Task: estimate the LDA result for a sheet of SnGeBi4S8.
Answer: CBM effective mass 0.15 m_0

Q: What does LDA give for Sr2TiBiO6 [No. 123]?
A: The bulk elastic modulus is 161 GPa.

Task: estimate the r²SCAN+rVV10 result for ScNbGe2F6 [No. 38] (remark: doubtful).
Answer: D(E) averaged from about 0.2 eV below to about 0.2 eV above E_F 0.210 states/eV per atom

Q: What does PBE give for ordered Ga0.75Al0.25N [No. 6] (-3% biaxial strain in the (001) plane, other dimensions held)?
A: The CBM effective mass is 0.23 m_0.

Q: What does LDA give for SrMnIn2 [No. 139] (remark: not the ground state)?
A: The D(E) averaged from about 0.2 eV below to about 0.2 eV above E_F is 0.867 states/eV per atom, the degree of spin polarisation around E_F is -22.55 % and the largest local magnetic moment (spin contribution) is 3.562 Bohr magnetons.

Task: estimate the vdW-DF2 result for silica [No. 33] (-1.5% biaxial strain in the (001) plane).
Answer: calculated direct band gap 5.631 eV
When unstrained SiO2 (P42/mnm) is measured, the optical gap is 8.75 eV (single crystal, 290 K, optical absorption threshold).

Q: What does PBE give for MnTi2SnO6 [No. 146] (remark: doubtful: it includes the strain energy of another functional's geometry)?
A: The formation energy is -2.27 eV atom⁻¹.

Task: estimate the PBE result for Sr2TaSnO6 [No. 123].
Answer: average volume per atom 14.8 Å^3/atom

Q: What does PBE+U give for strontium cerate [No. 156] (-3% biaxial strain in the (0001) plane)?
A: The calculated band gap E_g is 2.28 eV.

Q: What does HSE06 give for In2GaAlSbAs3 [No. 25]?
A: The calculated band gap E_g is 0.97 eV.

Task: estimate the PBE result for TaSbS5 [No. 107].
Answer: mass density 3.174 g/cm³, mean nearest-neighbor separation 2.359 Å, lattice parameter along the a axis 6.722 Å, c lattice constant 10.72 Å and average nearest-neighbor distance at the 2-coordinate S site 2.490 Å

Q: What does LDA give for ScMn2AlC [No. 123] (spins alternating (110) planes)?
A: The D(E) averaged from about 0.4 eV below to about 0.4 eV above E_F is 0.826 states/eV per atom and the largest local magnetic moment (spin contribution) is 1.325 Bohr magnetons.

Task: estimate the r2SCAN result for beta-cobalt.
Answer: average volume per atom 10.9 Å^3/atom
Measurements on it find a volume of 11.13 Å³/atom (diffraction).

Task: estimate the PET-MAD-S 1.6 (machine-learned potential) result for Pt3NiSi4 [No. 6].
Answer: average volume per atom 14.3 Å^3/atom

Task: estimate the PBE result for Cs2Sn2Cl3Br3 [P4mm] (-0.8% uniaxial strain along [100]).
Answer: average volume per atom 38.1 Å^3/atom

Task: estimate the PBEsol result for a two-dimensional crystal of BiAs3Se3Te3 (on the lattice of BiSb3Se3Te3).
Answer: calculated band gap E_g 0.26 eV

Task: estimate the HSEsol result for Ge2VBiS5 [No. 156] (at 1.5 GPa) (remark: doubtful: the step to a band edge, which was taken from another method's bands, may not hold here).
Answer: calculated band gap E_g 0.61 eV

Task: estimate the PBEsol result for KInS2 [No. 166] (+1.5% biaxial strain in the (0001) plane) (remark: without LO-TO splitting).
Answer: highest-frequency Γ mode without LO–TO splitting 272 cm^-1

Task: estimate the PET-MAD-S 1.6 (machine-learned potential) result for hafnium silicate [No. 166] (+1.5% biaxial strain in the (0001) plane).
Answer: E_strained − E_unstrained 4.307 meV/atom and mean biaxial stress (tension positive) 2.039 GPa

Q: What does rVV10 give for Ge2SnMgO4 [No. 99] (at 3 GPa)?
A: The average volume per atom is 14.8 Å^3/atom.

Q: What does rev-vdW-DF2 give for WReSe3Te [No. 156]?
A: The D(E) averaged from about 0.2 eV below to about 0.2 eV above E_F is 0.536 states/eV per atom, the degree of spin polarisation around E_F is 10.75 % and the largest local magnetic moment (spin contribution) is 0.293 Bohr magnetons.

Q: What does r2SCAN give for ordered Sn0.5Ge0.5 [No. 166] (-3% biaxial strain in the (11-20) plane)?
A: The average volume per atom is 28.1 Å^3/atom.

Q: What does PET-OMat-S (machine-learned potential) give for CoNi3B2 [No. 42]?
A: The formation energy is -0.26 eV atom⁻¹.

Task: estimate the PBE result for NiRu [Pm-3m].
Answer: average volume per atom 12.4 Å^3/atom